Simulation summary

rhombohedral B$_{13}$C$_{2}$, +0.75% biaxial strain in the (10-10) plane; MACE-MPA-0 (machine-learned potential); V/N 8 Å^3/atom
ordered W$_{0.5}$Mo$_{0.5}$N (P$\bar{3}$m1), +1.5% shear strain between [0001] and [1-100]; PET-OMat-S (machine-learned potential); energy relative to the unstrained structure 2.111 meV atom⁻¹; shear stress τ 4.317 GPa
brucite H$_{2}$MgO$_{2}$ (P$\bar{3}$m1); LDA (remark: without LO-TO splitting); highest Γ-point phonon frequency 3658 cm⁻¹; vs experiment: highest zone-centre phonon 3696 cm⁻¹ (brucite, powder, FTIR)
PbSi2CGe2 (Imm2), on the lattice of SnSi2CGe2; PBE; electronic density of states near the Fermi level (within about 0.2 eV) 0.271 states/eV per atom
WHfO4 (Cmmm), +1.2% biaxial strain in the (001) plane; MACE-MPA-0 (machine-learned potential) (remark: doubtful: it relaxed to a cell whose proportions differ from the given one's by over 8%); V/N 13 Å^3/atom
BiGe$_{2}$SbTe$_{5}$ (R3m), +1.6% biaxial strain in the (0001) plane; rev-vdW-DF2; strain perpendicular to the (0001) plane -1.420 %
GeO$_{6}$SrTi$_{2}$ (P4/mmm); mBJ; computed direct gap E$_{g}$,dir 3.006 eV
Hf3Zr2S10, sheet, +1.5% uniaxial strain along a shortest lattice vector; r2SCAN; in-plane transverse strain -0.282 %
BiCuH$_{4}$ (R$\bar{3}$m); MS2; V/N 10 Å^3/atom
GaKSe$_{2}$ (I$\bar{4}$2d); PBE; m$_{h}$* (harmonic average over directions) 0.596 mₑ; elastic stiffness coefficient c$_{11}$ 55.92 GPa; elastic stiffness coefficient c$_{12}$ 18.97 GPa; elastic stiffness coefficient c$_{13}$ 17.54 GPa; elastic stiffness coefficient c$_{33}$ 20.75 GPa
GeHfS$_{8}$Zr$_{2}$ (C222); PBEsol; effective mass of electrons 0.47 mₑ
O$_{8}$TiV$_{3}$ (Pmm2); PBE; computed energy gap 0.0 eV
spinel CuCo2Se4 (Fd-3m); SevenNet-l3i5 (machine-learned potential); E$_{form}$ -0.3 eV per atom
In$_{4}$N$_{7}$Y$_{3}$ (C2/m), on the lattice of Y3Sc4N7; PBEsol; effective mass of electrons 0.19 mₑ
Li$_{2}$OSe (P6$_{3}$mc); LDA; E$_{form}$ -1.2 eV per atom
CuSn (R$\bar{3}$m); PBE; V/N 19 Å^3/atom; vs experiment: CuSn (P63/mmc): volume 19.33 Å³/atom (diffraction)
Mo2SSe3 (P-3m1), P-3m1 order with 20% unlike pairs; GFN1-xTB (tight binding) (remark: doubtful: it relaxed to a cell whose proportions differ from the given one's by over 8%); total-energy difference E − E(ordered P3m1) 1.745 meV atom⁻¹
BeN$_{2}$V (P6$_{3}$/mmc); MACE-MPA-0 (machine-learned potential); K$_{0}$ 249 GPa
CuInO (Cmme); PBE; electronic density of states near the Fermi level (within about 0.4 eV) 0.142 states/eV per atom
Bi$_{2}$CoTe$_{4}$, two-dimensional structure; PBE; work function 4.1 eV
Sb2WO6 (Aea2), +4.5% biaxial strain in the (010) plane, other dimensions held; HSE06@PBE; computed direct gap E$_{g}$,dir 3.330 eV; vs experiment: Sb2WO6 (P-1): band gap 2.38 eV (nanostructure, UV-vis absorption edge of a suspension)
CoCuSn2 (P-3m1), -1.6% biaxial strain in the (11-20) plane; PBE; computed energy gap 0.0 eV
HfZrSn2O8 (I-4); LDA; effective mass of electrons 0.43 mₑ
TaW$_{3}$ (Ama2); r2SCAN; crystal density 18.24 g/cm^3; average nearest-neighbor distance ⟨d$_{NN}$⟩ 2.624 Å; lattice parameter a 5.104 Å; unit-cell parameter b 7.227 Å; cell length c 7.229 Å; average Ta-site bond length (14 nearest neighbors) 2.968 Å
Mg2MoN2F (P-6m2); PET-MAD-S 1.6 (machine-learned potential); elastic stiffness coefficient c$_{44}$ 21.06 GPa
CaCoO2 (P4/mmm); PW91; electronic density of states near the Fermi level (within about 0.2 eV) 0.775 states/eV per atom; mean carrier speed at the Fermi energy 2.663 10⁵ m/s; spin polarization around the Fermi energy -73.52 %; maximum site-projected spin moment 1.636 μB
MoS$_{3}$TeV (P3m1), -1.2% biaxial strain in the (0001) plane; PBE+D3(BJ); maximum site-projected spin moment 0.596 μB; energy relative to the unstrained structure 4.042 meV atom⁻¹; ⟨σ$_{∥}$⟩ (tension positive) -2.784 GPa
VNbCN (P3m1), +3% biaxial strain in the (11-20) plane; PBEsol; electronic density of states near the Fermi level (within about 0.2 eV) 0.519 states/eV per atom; mean carrier speed at the Fermi energy 3.355 10⁵ m/s
BeSeTeZn (Pmm2), +3.6% biaxial strain in the (100) plane, other dimensions held; LDA; energy relative to the unstrained structure 12.82 meV atom⁻¹; ⟨σ$_{∥}$⟩ (tension positive) 2.391 GPa
2H-SeZn; PBEsol (remark: without LO-TO splitting); highest Γ-point phonon frequency 214 cm⁻¹; vs experiment: SeZn (zinc blende, F-43m): highest zone-centre phonon 205 cm⁻¹ (powder, 300 K, Raman scattering)
C$_{4}$MoNbW$_{2}$ (Cmm2); LDA; V/N 10 Å^3/atom
O$_{13}$Pb$_{4}$V$_{4}$ (P1); PBE+U; E$_{form}$ -2.1 eV per atom